Calculated properties

Ca4SeSF4 (#65) / GGA-PBEsol / directional harmonic mean hole mass ⟨1/m_h*⟩⁻¹ 0.773 m0 / Voigt–Reuss–Hill shear modulus 25.35 GPa / E_VRH 67.48 GPa / highest Gamma-point phonon wavenumber of the calculated cell 405.1 1/cm / ΔH_mix relative to Ca2SeF2 (I4/mmm) and Ca2SF2 (I4/mmm) 3.184 meV per atom / Voigt-Reuss-Hill Poisson ratio ν_VRH 0.331
Hg3S2Se (#44) / GGA-PBEsol (remark: doubtful: two programs disagree under PBEsol) / mean κ_lat (T = 300 K) 1.039 W/m·K / mean κ_lat of the monoisotopic crystal at T = 300 K 1.042 W/m·K
FrInTe2 (P63/mmc) / HSE (remark: doubtful) / conduction-band effective mass 0.30 m0
ScYNa2S4 (#164) / r²SCAN / V/N 21.6 Å³ per atom
AlInPAs (#25), uniaxial strain ∥ [001]: +0.75% / r2SCAN+D3(BJ) / V/N 23.9 Å³ per atom
Ta6VTi (#123) / r2SCAN+SOC / V/N 17.4 Å³ per atom
LuYBa2O5 (#1) / GGA-PBEsol / conduction-band effective mass 0.49 m0
ordered Mg0.875Cd0.125O (#47), lattice parameters set to Mg7ZnO8 values / HSE / calculated band gap E_g 5.03 eV
K2TeBr6 (I4/m) / r²SCAN / V/N 34.3 Å³ per atom [measured: K2TeBr6 (Fm-3m): volume = 34.47 Å³/atom (diffraction)]
SnRh5 (#155) / MACE-MPA-0 (machine-learned potential) / V/N 14.8 Å³ per atom
CaLi2InS4 (I-42m) / r2SCAN+D3(BJ) / density of states N(E) averaged over approximately E_F ± 0.2 eV 0.821 states/eV per atom
SnMgCl6 (#148) / HSE / calculated band gap E_g 3.68 eV
Ba3SrCo2Pd2N2 (Fmmm) / r²SCAN / density of states N(E) averaged over approximately E_F ± 0.4 eV 0.443 states/eV per atom / highest Gamma-point phonon wavenumber of the calculated cell 832.9 1/cm
SnSi2 (Imma), -0.75% biaxial strain in the (001) plane / GGA-PBEsol / calculated band gap E_g 0.00 eV
Zn2CdMgS4 (#160), uniaxial strain ∥ [11-20]: -2.4% / HSE / calculated smallest valence-to-conduction band gap at the same k-point 2.716 eV
NaKCs2OAt2 (#71) / r²SCAN / E_form -1.51 eV atom⁻¹
FeMnNb (#74) / r²SCAN (remark: doubtful: a missing or small moment may come from starting with too little spin, or none) / E_form 0.19 eV atom⁻¹
Bi2CdCaCs2 (#115) / r2SCAN50 / calculated band gap E_g 2.57 eV
ordered ZnS0.75Te0.25 (#160) / HISS+SOC / calculated smallest valence-to-conduction band gap at the same k-point 1.234 eV
SnSr4GeO8 (#12) / HSE / conduction-band effective mass 0.38 m0
Gd3ScS (Pm-3m) / r²SCAN / V/N 30.5 Å³ per atom
SbAsTe3 (#8) / optB86b-vdW (remark: doubtful: it includes the strain energy of another functional's geometry) / E_form -0.05 eV atom⁻¹
WMoNaK3O8 (#156) / HSE / softest optical mode frequency at q = 0 (negative if unstable) -29.16 1/cm
ordered Mg0.8Zn0.2O (#166) / HSE / calculated smallest valence-to-conduction band gap at the same k-point 5.312 eV
Ta5Pt (C2/m), -0.75% biaxial strain in the (100) plane / EAM (force field) / energy relative to the unstrained structure 1.187 meV per atom / mean in-plane normal stress in the tension-positive convention -1.414 GPa
Al6As5N (#157) / LDA / directional harmonic mean hole mass ⟨1/m_h*⟩⁻¹ 0.306 m0 / ΔH_mix relative to AlN (P63mc) and AlAs (P63mc) 93.10 meV per atom
MnGa2S4 (I-4), +3% biaxial strain in the (001) plane, other dimensions held / r²SCAN / softest optical mode frequency at q = 0 (negative if unstable) 106.4 1/cm
AgSbSe2S (#36) / HSE / calculated band gap E_g 0.19 eV
SrHe2TiF6 (#225), lattice parameters set to CaHe2TiF6 values / HSE / calculated band gap E_g 7.57 eV
WFe2Ni (P4/mmm) / GGA-PBEsol / net spin moment 0.40 Bohr magnetons per atom
MoWTaTi (#47) / PET-MAD-S 1.6 (machine-learned potential) / E_form -0.09 eV atom⁻¹
Pd2Ag2Al (I4/mmm) / HSE / softest optical mode frequency at q = 0 (negative if unstable) 79.26 1/cm